Q: What does PBE give for Fe$_{6}$Co$_{5}$Ni in Cmmm ((100)-plane biaxial strain: +2%)?
A: The calculated band gap is 0.0 eV.

Q: What does LDA give for LaTiO$_{3}$ in P$\bar{3}$m1 (pressure: 10 GPa)?
A: The magnetic moment is 0.0 μB/atom.
When LaTiO3 (phase not stated) at ambient pressure is measured, the saturation moment per atom is 0.0014 μB (polycrystal, 4.2 K, weak ferromagnet, approximate value).

Q: What does LDA give for SrCaRu2O6 in I-42m?
A: The density of states within about 0.2 eV of the Fermi level is 0.788 states/eV per atom, the spin polarisation near the Fermi level is -11.43 % and the largest spin moment on one atom is 0.698 μB.

Q: What does PBEsol give for Nd$_{2}$Li$_{3}$Ag in R$\bar{3}$m ([0001] axis strained uniaxially by +2%)?
A: The lattice constant a is 5.531 Å, the lattice constant c is 15.18 Å, the density is 5.167 g/cm³, the mean distance to the nearest neighbour is 2.959 Å, the shortest distance from Ag to its first shell of neighbours is 2.992 Å and the longest distance from Ag to its first shell of neighbours is 3.234 Å.

Task: estimate the PBE result for ZnSiN$_{2}$ in P2$_{1}$/c (ε$_{biax}$ = -1.5% in the (001) plane, all other strains zero) (remark: doubtful).
Answer: hole mass (harmonic mean over directions) 1.899 m_e

Task: estimate the PET-OMAD-S (machine-learned potential) result for Ta$_{3}$VC$_{4}$ in P2$_{1}$/m (remark: without LO-TO splitting).
Answer: highest zone-center phonon 729 cm-1

Task: estimate the PET-MAD-S 1.6+D3(BJ) (machine-learned potential) result for 1T-SnSSe ((0001)-plane biaxial strain: -0.75%).
Answer: energy relative to the unstrained cell 1.286 meV/atom and mean in-plane stress, positive in tension -1.139 GPa

Q: What does PBE give for Mo$_{3}$InTe$_{3}$ in P6$_{3}$/m (ε$_{biax}$ = +1% in the (11$\bar{2}$0) plane, all other strains zero)?
A: The calculated band gap is 0.0 eV.
In experiments on unstrained Mo3InTe3 (P63/m), the band gap is 0 eV (a metal, no gap).

Q: What does MACE-MPA-0 (machine-learned potential) give for CoPtNi6Si4 in Pm (+1.6% uniaxial strain along [010])?
A: The energy relative to the unstrained cell is 1.806 meV/atom and the uniaxial stress, positive in tension is 3.198 GPa.

Task: estimate the vdW-DF-cx result for Mg$_{3}$ZnO$_{4}$ in P4/mmm ([001] axis strained uniaxially by -3.6%).
Answer: volume 10 Å³/atom

Q: What does LDA give for InNbS$_{4}$ in R$\bar{3}$m?
A: The elastic constant C33 is 118.6 GPa and the elastic constant C44 is 25.57 GPa.

Task: estimate the PBE result for YPdZnAl in F$\bar{4}$3m.
Answer: elastic constant C44 11.92 GPa, Poisson's ratio (Hill average) 0.427, longitudinal speed of sound in a polycrystal 4.136 km/s, transverse speed of sound in a polycrystal 1.472 km/s and elastic Debye temperature 189.0 K

Task: estimate the r2SCAN result for Hf2ZrTiO8 in Pmm2 (at 1.5 GPa).
Answer: hole mass (harmonic mean over directions) 1.615 m_e

Task: estimate the HSE06@PBE result for an isolated sheet of WRe$_{2}$S$_{3}$Se$_{3}$ (+1% equibiaxial in-plane strain).
Answer: calculated band gap 0.9 eV

Task: estimate the PBE result for orthorhombic Sr$_{2}$Si in Pnma ((010)-plane biaxial strain: +1.5%).
Answer: energy relative to the unstrained cell 1.909 meV/atom and mean in-plane stress, positive in tension 0.760 GPa

Q: What does SCAN give for rhombohedral Sb in R-3m (-2.4% uniaxial strain along [0001])?
A: The volume is 30 Å³/atom.
Measurements on unstrained Sb (R-3m) find a volume of 29.96 Å³/atom (4 K, diffraction).

Task: estimate the HSEsol result for SrMgGe in F$\bar{4}$3m (fixed CaMgGe cell).
Answer: calculated band gap 1.3 eV

Task: estimate the PBE result for LuTaO$_{4}$ in P$\bar{4}$m2.
Answer: density 10.39 g/cm³, lattice constant a 3.550 Å and lattice constant c 5.324 Å
Experiment gives LuTaO4 (phase not stated) a density of 9.75 g/cm³.

Q: What does PBE give for CdMnTe$_{2}$ in Cm ((001)-plane biaxial strain: +0.75%) (remark: doubtful)?
A: The hole mass (harmonic mean over directions) is 0.327 m_e.

Task: estimate the PW91 result for Sr2TiRuS6 in I4/m.
Answer: density of states within about 0.2 eV of the Fermi level 0.292 states/eV per atom

Q: What does PBEsol give for SnGe$_{3}$S$_{4}$ in Cmmm?
A: The volume is 20 Å³/atom.

Q: What does PBE give for Co$_{5}$Ag$_{6}$Ni in P3m1?
A: The formation energy is 0.3 eV/atom.

Task: estimate the PBE result for an isolated sheet of Sc$_{2}$Te$_{3}$ (uniaxial strain ε$_{xx}$ = +2%, x ∥ shortest lattice vector) (remark: without LO-TO splitting).
Answer: highest zone-center phonon 239 cm-1

Q: What does Stillinger-Weber (force field) give for Zn3SeTe2 in P3m1 (remark: without LO-TO splitting)?
A: The highest zone-center phonon is 309 cm-1.

Q: What does LDA give for In$_{2}$Ga$_{2}$N$_{3}$As in P3m1 (remark: doubtful: the k-mesh, or the interpolation on it, may be too coarse)?
A: The density of states within about 0.2 eV of the Fermi level is 0.193 states/eV per atom.

Q: What does PBE give for Pt$_{3}$CoSi$_{4}$ in Pm?
A: The density of states within about 0.2 eV of the Fermi level is 0.266 states/eV per atom.

Q: What does PBEsol give for RuFe$_{2}$Pt in P4/mmm ([110] axis strained uniaxially by +1.6%)?
A: The volume is 13 Å³/atom.

Task: estimate the WC result for SiSbBr in P3m1 (fixed SiSbI cell).
Answer: mean Fermi velocity 3.450 10⁵ m/s

Q: What does PBE give for Nb$_{3}$WO$_{8}$ in C2/m ([010] axis strained uniaxially by -1.5%)?
A: The volume is 12 Å³/atom.

Q: What does PBE give for an isolated sheet of WTe$_{2}$?
A: The mean in-plane Young's modulus of the sheet is 86.09 N/m.

Task: estimate the LDA result for TiMo2NbS8 in P3m1 (-1% biaxial strain in the (0001) plane).
Answer: density of states within about 0.4 eV of the Fermi level 0.306 states/eV per atom

Task: estimate the vdW-DF-cx result for HfZrO$_{4}$ in Pmmn (ε$_{biax}$ = +2% in the (001) plane, all other strains zero) (remark: doubtful).
Answer: hole mass (harmonic mean over directions) 1.382 m_e